Crystal, Symmetry, Case, Method, Remark, Result, measured
cubic perovskite KMnF3, Pm-3m, -, BLYP, -, B0 56 GPa, "bulk modulus = 63.22 GPa (perovskite, single crystal, 298 K, isothermal, ultrasonic pulse)"
ferberite (ferrous tungstate), -, -, BLYP, -, lattice constant a 4.773 angstrom; b-axis lattice constant 5.803 angstrom; unit cell dimension c 5.041 angstrom; angle β between lattice vectors a and c 89.45 degrees, "a = 4.742, b = 5.722, c = 4.971 Å (synchrotron powder XRD, on the paper's own axes)"
Heusler Rh₂CuSn, Fm3̄m, -, r2SCAN0, -, lattice constant a 6.109 angstrom, "a = 6.146 Å (L21 Heusler, powder, 298 K)"
orthorhombic Cs₂AgF₄, Cmce, -, r2SCAN0, -, formation energy -2.35 eV/atom, -
geikielite (magnesium titanium trioxide), -, on the r2SCAN structure, diffusion Monte Carlo, -, atomization energy per atom 6.04 eV/atom, -
orthorhombic AgTe, Pnma, -, B3LYP, it relaxed far from the starting structure, lattice constant a 23.612 angstrom; b-axis lattice constant 8.949 angstrom; unit cell dimension c 5.019 angstrom, "a = 20.1, b = 8.882, c = 4.614 Å (diffraction, on the paper's own axes)"
USi3, Pm-3m, -, r2SCAN+D4, -, lattice constant a 4.008 angstrom, "a = 4.04 Å (AuCu3 type, given as U-U distance)"
BN, F-43m, -, r2SCAN-L, -, volume per atom 5.9 Å3/atom, volume = 5.91 Å³/atom (diffraction)
rhombohedral GaF₃ (gallium(III) fluoride), R3̄c, -, BLYP, -, computed E_gap 4.45 eV, band gap = 9.8 eV
tetragonal zircon bismuth vanadium tetraoxide, I4₁/amd, -, LAK, -, volume per atom 14.7 Å3/atom, volume = 14.63 Å³/atom (diffraction)
hexagonal Ni₂P (dinickel phosphide), P6̄2m, -, DFT-r2SCAN, -, formation energy -0.48 eV/atom, formation enthalpy = -44 kcal/mol (298 K)
NaB15, Imma, -, DFT-r2SCAN, -, formation energy -0.07 eV/atom, -